Simulation summary

When InAl2P2As (I-4m2) is calculated with PBE+D3, the volume per atom is 23.3 Å³/atom.
When layered α-LiAlO<sub>2</sub> is calculated with PET-OMAD-S (machine-learned potential), the volume per atom is 8.0 Å³/atom. Experiment gives LiAlO2 (P41212) a volume of 10.52 Å³/atom (diffraction).
When cubic ZnTe (biaxially strained by +1% in the (001) plane) is calculated with DFT-PBEsol, the volume per atom is 28.1 Å³/atom. Experiment gives unstrained ZnTe (F-43m) a volume of 28.08 Å³/atom (diffraction).
When B<sub>2</sub>AsSb (R3m) (pressure: 4 GPa) is calculated with DFT-PBEsol, the volume per atom is 15.3 Å³/atom.
When alpha-Zr (P63/mmc) is calculated with WC, the volume per atom is 22.6 Å³/atom. In experiments on Zr (P63/mmc), the volume is 23.28 Å³/atom (diffraction).
When rock-salt SrS (Fm-3m) is calculated with DFT-PBEsol, the volume per atom is 26.7 Å³/atom. When it is measured, the volume is 27.14 Å³/atom (diffraction).
We ran rigid-ion Morse (force field) on cassiterite (SnO<sub>2</sub>) (biaxially strained by +1.5% in the (001) plane) and found that its volume per atom is 12.2 Å³/atom. Experiment gives unstrained SnO2 (P42/mnm) a volume of 11.91 Å³/atom (diffraction).
When rock salt PbSe (Fm-3m) (biaxially strained by +2.25% in the (001) plane) is calculated with DFT-r2SCAN, the volume per atom is 30.6 Å³/atom. As measured, unstrained PbSe (Fm-3m) has a volume of 28.67 Å³/atom (298 K, diffraction).
We ran MS2 on ordered Sc<sub>0.25</sub>In<sub>0.75</sub>N (P3m1) and found that its volume per atom is 15.4 Å³/atom.
When Mo<sub>2</sub>CSi (Pmm2) is calculated with DFT-PBEsol, the volume per atom is 12.6 Å³/atom.
When LaCu<sub>2</sub>Si<sub>2</sub> (I4/mmm) is calculated with DFT-PBEsol, the volume per atom is 16.6 Å³/atom.
We ran PET-OMAD-S (machine-learned potential) on La<sub>4</sub>BiSb<sub>3</sub> (Pm-3m) and found that its volume per atom is 34.5 Å³/atom.